r2SCAN meta-GGA gives PbVO3 (space group P4mm) an atomic volume of 14 A^3/atom. In experiments on it, the volume is 13.53 Å³/atom (300 K, diffraction). GGA-PBEsol predicts that monoclinic ordered In0.8Al0.2As (space group Cm, No. 8) has an a of 14.07 angstrom, a b of 4.250 angstrom, a cell parameter along the c axis of 10.40 angstrom, a ρ_calc of 5.284 g cm⁻³, a mean nearest-neighbour distance of 2.565 angstrom and an angle between the a and c axes of the conventional cell of 119.5 deg. GGA-PBE predicts that trigonal Pd2Si3 (space group P-3m1, No. 164) has an atomic volume of 16 A^3/atom. GGA-PBEsol predicts that hexagonal Hf2N2S (space group P63/mmc, No. 194) (-3% biaxial strain in the (0001) plane) has a CBM effective mass of 0.40 mₑ.